Calculated properties

Within r2SCAN, CdAgLaAs2 (P3m1) is found to have a mass per unit volume of 6.95 g/cm^3, a formation energy ΔEcp relative to the most competing phases of -16 meV per atom and a cohesive energy (E_coh) of 3.56 eV per atom.
Within r2SCAN, zinc-blende ZnS is found to have a ΔEf of -0.98 eV per atom. When it is measured, the formation enthalpy is -206 kJ/mol (298 K, thermochemical tables).
Within r2SCAN, HgSrLi12 (Fm-3c) is found to have a cell volume per atom of 22.9 Å³ per atom.
RhKSeS (P3m1) was studied in PBE, where its net spin moment equals 0.00 μ_B/atom.
Li4Sr3Sb4 (Immm) was studied in r2SCAN, where its mass per unit volume equals 4.48 g/cm^3, its formation energy ΔEcp relative to the most competing phases equals -15 meV per atom, its cohesive energy (E_coh) equals 3.03 eV per atom and its density of states at the Fermi energy equals 0.09 per eV per atom. Experiment gives Li4Sr3Sb4 (Immm) a density of 4.52 g/cm³ (single crystal, measured density).
Within a calculation of effective masses (r2SCAN on HSE06's structure, without spin-orbit coupling), SrZn4O5 (Amm2) is found to have an effective hole mass mh* along the direction of smallest mass of 0.96 mₑ, an effective hole mass mh* along the direction of largest mass of 7.88 mₑ, an energy separation to the next band at the valence band maximum of 0.10 eV, a minimum energy separation to the next conduction band for states near the CBM of 3.11 eV and a smallest separation ΔE_min to the next band for near-edge hole states of 0.02 eV.
Within isotropic Eliashberg theory in r2SCAN, Cu2TiP (Cmcm) is found to have an isotropic Eliashberg Tc (r2SCAN) of 0.9 K.
B8 barium oxide was studied in r2SCAN, where its electron band mass equals 0.54 mₑ. As measured, BaO (phase not stated) has an electron mass of 0.86 m_e (500 to 700 K, polaron, Hall mobility).